| formula | space group | case | theory | remark | result | lab value |
|---|---|---|---|---|---|---|
| garnet-type Na3Ga3Te2O12 | - | - | r²SCAN | - | calculated Kane energy parameter of the lowest vertical band-to-band transition 0.00 eV | - |
| Mo2TcSe3I | #2 | - | Boltzmann equation in r²SCAN+rVV10 | - | coherence fraction κC/(κP + κC) at 300 K from r2SCAN BTE calculations 0.91 %; ratio of maximum to minimum directional lattice thermal conductivity at 300 K from the Boltzmann transport equation with the r2SCAN functional 1.08; smallest eigenvalue of the κL tensor at 300 K (r2SCAN-BTE) 6.91 W/m-K; mean relative phonon linewidth at 300 K (BTE, r2SCAN) 0.62 %; mean phonon thermal conductivity κph at 300 K calculated using r2SCAN with van der Waals corrections 7.21 W/m-K | - |
| HgC4F6 | #2 | (010) slab | r²SCAN+rVV10 | - | E_surf 0.1 J/m² | - |
| Pb4ZrTi3O12 | #107 | - | HSE06 | - | formation energy -2.4 eV/atom | - |
| KLiS | #194 | - | r²SCAN | - | theoretical density 1.90 g/cm³; energy relative to competing phases 52 meV per atom; crystal binding energy relative to isolated atoms 3.17 eV/atom | - |
| SrAl(BO3)F2 | P-62c | - | Boltzmann equation in r²SCAN | - | proportion of the phonon thermal conductivity due to interband tunnelling at 300 K in r2SCAN 18.6 %; ratio of maximum to minimum directional lattice thermal conductivity at 300 K from the Boltzmann transport equation with the r2SCAN functional 1.15; smallest eigenvalue of the κL tensor at 300 K (r2SCAN-BTE) 1.70 W/m-K; mean relative phonon linewidth at 300 K (r2SCAN) 4.7 %; average κL at 300 K (BTE, r2SCAN) 1.87 W/m-K | - |
| Al17O21N3 | #1 | - | a calculation of effective masses (r²SCAN on HSE06's structure, without spin-orbit coupling) | - | electron density-of-states effective mass 0.39 m₀; DOS effective mass md* for holes 11.26 m₀; mean hole effective mass mh* 9.61 m₀; closest approach in energy of the next band to the lowest conduction band in the vicinity of the CBM 1.58 eV; lightest principal electron mass 0.39 m₀; maximum directional electron effective mass 0.41 m₀ | - |
| Zr2GeAs3 | #115 | - | vdW-DF-cx | - | atomic volume 19 Å3/atom | - |
| Mg4TeSe2S | I-42m | - | r²SCAN | - | formation energy -1.4 eV/atom | - |
| Cu2ZnSiTeSe3 | #8 | (221) slab | r²SCAN+rVV10 | - | E_surf 0.6 J/m² | - |
| orthorhombic TmFeO3 | - | - | r²SCAN+U+rVV10 | 4f moments left out | maximum local magnetic moment 3.92 μB; net magnetization 0.00 T; ferromagnetic stabilization energy relative to the lowest competing magnetic order -207 meV per magnetic atom | saturation magnetisation 0.0141 T (orthoferrite, weak net moment of canted antiferromagnet) |
| La2W2N5H | #38 | - | r²SCAN | - | atomic volume 12 Å3/atom | - |
| YAu2Zn3 | #191 | (10-11) slab | r²SCAN | - | E_surf 1.3 J/m² | - |
| melilite-type Er2Be2SiO7 | - | - | r²SCANh | - | formation energy -3.5 eV/atom | - |
| AlSiS | #166 | - | HSE06 | - | formation energy -0.7 eV/atom | - |
| CaCu2O4 | I41/a | - | HSE06 | - | birefringence Δn (λ = 193 nm, HSE06 bands) 0.857 | - |
| Al4GeSb2Te | #121 | - | r²SCAN+rVV10 | - | formation energy -0.2 eV/atom | - |
| PrHfSbO6 | #149 | - | at 1064 nm, r²SCAN carried to HSE06's gap by Miller's rule | - | largest nonlinear optical coefficient d at 1064 nm with all waves polarised in the same direction 0.61 pm/V; powder d_eff (λ = 1064 nm) 0.42 pm/V; phase-matched second-harmonic figure of merit d_eff²/n³ at a fundamental wavelength of 1064 nm 0.04 pm²/V² | - |
| KAuSe2 | P4/mbm | - | strained cells' stresses (r²SCAN+rVV10) | - | longitudinal elastic stiffness given to AMSET 47 GPa | - |
| Ba3MgTaNbO9 | P3m1 | - | r²SCAN | - | theoretical density 6.89 g/cm³; energy relative to competing phases 0 meV per atom; crystal binding energy relative to isolated atoms 6.45 eV/atom | - |
| elpasolite Rb2NaBiF6 | - | - | HSE06 | - | calculated smallest direct gap 6.50 eV | - |
| Y6RuSe5 | #12 | (11-1) slab | r²SCAN | - | WF 2.8 eV | - |
| Ca9Sn3O2 | #164 | (01-11) slab | r²SCAN | - | E_surf 0.9 J/m² | - |
| Co5Al3 | #123 | - | r²SCAN | - | elastic shear modulus 113 GPa; Young's modulus 282 GPa | - |
| WFe | #221 | - | r²SCAN | - | elastic shear modulus 98 GPa; Young's modulus 260 GPa | - |
| Ca2Pd4As3 | #119 | - | isotropic Eliashberg theory in PBEsol | - | isotropic Eliashberg Tc 2.0 K | - |
| HoIn3 | Pm-3m | (110) surface | r²SCAN | - | E_surf 0.9 J/m² | - |
| Sc4S3 | #65 | - | r²SCAN | - | atomic volume 19 Å3/atom | - |
| alpha-ZnP2 | #96 | - | r²SCAN+rVV10 | - | atomic volume 19 Å3/atom | volume 19.82 Å³/atom (diffraction) |
| barium tetragermanate-type BaSi4O9 | #150 | (11-21) slab | r²SCAN | - | E_surf 1.2 J/m² | - |
| Ag5SbS4 | Cmc21 | - | HSE06 | - | calculated smallest direct gap 1.57 eV | band gap 1.62 eV (stephanite, powder, diffuse reflectance spectroscopy) |
| LiNiTiO4 | #74 | - | r²SCAN+U | - | calculated smallest direct gap 0.89 eV | - |